Computed values

DFT (PBE) run on MoSi₂ (Fm-3m) finished: volume = 16.7 Å³ per atom; vs experimental value: MoSi2 (I4/mmm): volume 13.42 Å³/atom (diffraction)
PET-OMat-S (machine-learned potential) run on TaNbCN (Pmm2), -2% uniaxial strain along [010] finished: volume = 11.2 Å³ per atom
SevenNet-0 (machine-learned potential) run on TiO₂-II finished: volume = 10.5 Å³ per atom; vs experimental value: TiO2 (P42/mnm): volume 10.41 Å³/atom (diffraction)
DFT (PBEsol) run on rock-salt TiC (Fm-3m) finished: volume = 9.9 Å³ per atom; vs experimental value: volume 10.13 Å³/atom (diffraction)
SevenNet-l3i5+D3(BJ) (machine-learned potential) run on MgSnO₂ (P4mm) finished: volume = 16.6 Å³ per atom
DFT (PBE) run on AuSiAs (F-43m) finished: volume = 20.7 Å³ per atom
PET-MAD-S 1.6 (machine-learned potential) run on Sn₂ZnF₆ (Immm) finished: volume = 15.3 Å³ per atom
SevenNet-l3i5 (machine-learned potential) run on NiCu2 (Fm-3m) finished: volume = 13.7 Å³ per atom
SevenNet-l3i5 (machine-learned potential) run on Tl₂Pb₂CuO₆ (I4/mmm) finished: volume = 15.5 Å³ per atom
DFT (LDA) run on Cu₂CoSn (Fm-3m) (remark: not the ground state) finished: volume = 13.0 Å³ per atom
SevenNet-0 (machine-learned potential) run on Hf₂TiO₆ (P-3m1) finished: volume = 10.4 Å³ per atom
DFT (r2SCAN) run on trigonal Te, +0.5% biaxial strain in the (0001) plane finished: volume = 36.3 Å³ per atom; vs experimental value: unstrained Te (P3121): volume 33.99 Å³/atom (diffraction)